Compound & Space group & Case & Functional & Remark & Result & measured \\
\hline
orthorhombic Br$_{2}$Cl$_{2}$Cs$_{2}$Pt & Pmm2 & - & r2SCAN meta-GGA & doubtful & directionally averaged hole effective mass (harmonic mean) 4.880 m_e & - \\
orthorhombic BrClNa$_{2}$ & Cmmm & - & DFT (PBEsol) & - & static ε$_{r}$ 3.8 & - \\
tetragonal rubidium lithium zinc oxide (RbLiZnO$_{2}$) & I$\bar{4}$m2 & - & r2SCAN meta-GGA & - & lattice parameter a 3.494 Å; length of lattice vector c 11.51 Å; ρ 4.487 g/cc; mean nearest-neighbour (NN) spacing 2.217 Å & - \\
L12 Rh$_{3}$V & - & uniaxial [001] strain of +1.2% & HSE06 hybrid DFT & without LO-TO splitting & top zone-centre optical mode 247 cm^-1 & - \\
cubic hafnium silicide (HfSi) & F$\bar{4}$3m & - & r2SCAN meta-GGA & - & ρ 6.200 g/cc; mean nearest-neighbour (NN) spacing 2.619 Å; lattice parameter a 6.049 Å; smallest separation between any hafnium atom and another atom 2.619 Å & HfSi (FeB type, Pnma): density = 10.27 g/cm³ \\
tetragonal STe$_{4}$Zn$_{5}$ & I$\bar{4}$m2 & - & vdW-DF-cx & doubtful: it includes the strain energy of another functional's geometry & formation energy -0.39 eV atom⁻¹ & - \\
tetragonal silver copper bismuth antimonide (Ag$_{2}$Cu$_{2}$BiSb) & P$\bar{4}$m2 & - & PBEsol+D3(BJ) & doubtful: it includes the strain energy of another functional's geometry & AgCuSb–AgCuBi mixing energy (F$\bar{4}$3m endmembers as reference) 0.806 meV atom⁻¹ & - \\
tetragonal MgNbGa$_{2}$ intermetallic & P4/mmm & - & DFT (PBEsol) & - & compression modulus 111 GPa & - \\
cubic HfZrRh$_{4}$ intermetallic & F$\bar{4}$3m & - & WC & - & formation energy -0.61 eV atom⁻¹ & - \\
PtRhCu6 & P4/mmm & - & DFT (PBEsol) & - & cell volume per atom 12.2 Å³ per atom & - \\
monoclinic Br$_{5}$ClCs$_{2}$Zr & Cm & - & rMGGAC & - & calculated band gap 3.45 eV & - \\
1T-HfSe2 & P-3m1 & -0.5% uniaxial strain along [11-20] & r2SCAN+D3(BJ) & - & average lateral strain 0.092 % & - \\
ScBi3Se4Te2 & Cm & - & rVV10 & - & cell volume per atom 30.9 Å³ per atom & - \\
cubic barium calcium oxide (BaCa$_{3}$O$_{4}$) & Pm$\bar{3}$m & - & r2SCAN meta-GGA & - & highest zone-center phonon frequency of the computed cell 410.3 cm^-1 & - \\
alpha-Ca & - & uniaxial [111] strain of +1.5% & DFT-LDA & - & cell volume per atom 38.3 Å³ per atom & unstrained Ca (Fm-3m): volume = 43.63 Å³/atom (299 K, diffraction) \\
rhombohedral Y$_{2}$VCu$_{3}$ intermetallic & R$\bar{3}$m & lattice parameters set to Y$_{2}$VIr$_{3}$ values & HSE06 hybrid DFT & - & net spin moment 0.66 μB per atom & - \\
SC16 GaAs & Pa-3 & - & BEEF-vdW & without LO-TO splitting & top zone-centre optical mode 237 cm^-1 & GaAs (F-43m): highest zone-centre phonon = 268.2 cm⁻¹ (far-infrared ellipsometry) \\
orthorhombic LaPd$_{2}$Pt$_{2}$Ag intermetallic & Imm2 & - & SevenNet-0 (machine-learned potential) & - & Voigt–Reuss–Hill shear modulus 41.07 GPa; VRH-averaged elastic modulus E 112.1 GPa; Hill-averaged Poisson ratio 0.365; speed of sound (longitudinal, polycrystalline) 3.939 km/s; polycrystalline shear wave velocity 1.818 km/s; elastic Debye temperature θ$_{D}$ 228.8 K & - \\
orthorhombic Ga$_{2}$Hf$_{2}$VZn$_{2}$Zr & C222 & - & r2SCAN meta-GGA & - & formation energy -0.29 eV atom⁻¹ & - \\
rhombohedral HgIn$_{4}$SSb$_{4}$ & R3m & - & BLYP & doubtful: it includes the strain energy of another functional's geometry & formation energy -0.15 eV atom⁻¹ & - \\
rhombohedral yttrium scandium oxide (Y$_{3}$ScO$_{6}$) & R$\bar{3}$ & - & DSH & - & calculated band gap 7.56 eV & - \\
monoclinic Au$_{2}$CdGeS$_{3}$Se & Cm & - & DFT (PBEsol) & - & cell volume per atom 22.5 Å³ per atom & - \\
trigonal cesium rubidium cadmium arsenide (CsRbCd$_{2}$As$_{2}$) & P$\bar{3}$m1 & lattice parameters set to CsKCd$_{2}$As$_{2}$ values & HSE06 hybrid DFT & - & calculated band gap 0.55 eV & - \\
orthorhombic strontium oxide (SrO$_{2}$) & Immm & pressure: 10 GPa & DFT (PBEsol) & - & lowest optical-branch frequency at the BZ center (negative for an imaginary mode) 208.7 cm^-1 & - \\